DFT results

YScHf2Ag2 [P-1] was studied in DFT-PBEsol, where its volume per atom equals 21 Å3/atom.
SrHg3Ga [I4mm, no. 107] was studied in HSEsol, where its volume per atom equals 24 Å3/atom.
Within PET-MAD-S 1.6 (machine-learned potential), Cu2HgGeTe2SSe [Cm, no. 8] (-2.4% uniaxial strain along [001]) is found to have a volume per atom of 25 Å3/atom.
Y4OS3 [Cmmm, no. 65] was studied in DFT-PBEsol, where its volume per atom equals 19 Å3/atom.
TaAg2Cu3 [P4mm, no. 99] (at 16 GPa) was studied in TM, where its volume per atom equals 13 Å3/atom.
TaRuIrAl [Pmmm, no. 47] was studied in rMS-RPBEl, where its volume per atom equals 15 Å3/atom.
WMo5 [P-3m1] was studied in TPSS, where its volume per atom equals 16 Å3/atom.
Within EAM (force field), Zr6WPt [I4/mmm, no. 139] (at 3 GPa) (remark: doubtful: it relaxed to a cell whose proportions differ from the given one's by over 8%) is found to have a volume per atom of 21 Å3/atom.
As measured, unstrained NiSi2 (Fm-3m) has a volume of 13.17 Å³/atom (diffraction). nickel disilicide (NiSi2) [Fm-3m, no. 225] (+2% biaxial strain in the (001) plane) was studied in r2SCAN+rVV10, where its volume per atom equals 13 Å3/atom.
rock salt indium(II) selenide [Fm-3m, no. 225] (+3% uniaxial strain along [001]) was studied in rev-vdW-DF2, where its volume per atom equals 26 Å3/atom.
In experiments on MgNb2O6 (Pbcn), the volume is 11.31 Å³/atom (diffraction). magnesium metaniobate (MgNb2O6) [C2/m, no. 12] was studied in DFT-HSE06, where its volume per atom equals 12 Å3/atom.
gallium(III) antimonide (GaSb) [P42/mnm, no. 136] was studied in DFT (LDA), where its volume per atom equals 29 Å3/atom.